crystal  symmetry  system  functional  remark  result  experiment
tetragonal Hf2TaInC  P4/mmm, #123  -  DFT-LDA  -  volume 16.9 Å³/atom  -
rhombohedral Cd3Zn4Te7  R3m, #160  -  AK13  -  hole mass (harmonic mean over directions) 0.403 m_e  -
tetragonal K2O  P4_2/mnm, #136  -  DFT-LDA  -  volume 23.7 Å³/atom  K2O (Fm-3m): volume 22.22 Å³/atom (diffraction)
hexagonal ZrN  P-62m, #189  -  TM  -  energy of formation -1.54 eV/atom  ZrN (Fm-3m): formation enthalpy -365.3 kJ/mol (298.15 K)
trigonal Hf4S5Te3  P3m1, #156  -  r²SCAN+rVV10  without LO-TO splitting  top optical phonon 317 cm-1  -
C49 TiSi2  Cmcm, #63  +2% biaxial strain parallel to (100)  r²SCAN  -  computed band gap 0.00 eV  unstrained TiSi2 (C49, Cmcm): band gap 0 eV (metallic, no gap)
cubic Al2LaCu  F-43m, #216  -  MACE-MPA-0 (machine-learned potential)  -  energy of formation -0.21 eV/atom  -
monoclinic GaGeTe  C2/m, #12  uniaxial strain ∥ [100]: +1.5%  rVV10  doubtful: it relaxed to a cell whose proportions differ from the given one's by over 8%  volume 29.4 Å³/atom  -
monoclinic Mg3ZnHg2O6  Pm, #6  -  GGA-PBEsol  -  static permittivity 12.2  -
rhombohedral Si5C3  R3m, #160  uniaxial strain ∥ [0001]: +1%  GGA-PBEsol  -  computed band gap 0.00 eV  -
tetragonal LiAlI4  I-4, #82  -  DFT-LDA  without LO-TO splitting  top optical phonon 341 cm-1  -
rhombohedral MgBi2HfO6  R3, #146  +1.5% [11-20]/[0001] shear strain  SevenNet-0 (machine-learned potential)  -  lowest optical phonon at the zone centre (negative if imaginary) 70.56 cm⁻¹  -
tetragonal BaTiN2  P4/nmm, #129  -  MS1  -  computed smallest direct gap 1.264 eV  -
rhombohedral CdCN2  R-3m, #166  uniaxial strain ∥ [11-20]: +1.5%  GGA-PBEsol  -  volume 13.1 Å³/atom  unstrained CdCN2 (R-3m): volume 13.10 Å³/atom (diffraction)
HfPt2Se3Te3  P3m1  -  r²SCAN+D3(BJ)  -  energy of formation -0.60 eV/atom  -
rhombohedral Ga2Al5As5Sb2  R3m, #160  -  PET-OMat-S (machine-learned potential)  -  energy of formation -0.35 eV/atom  -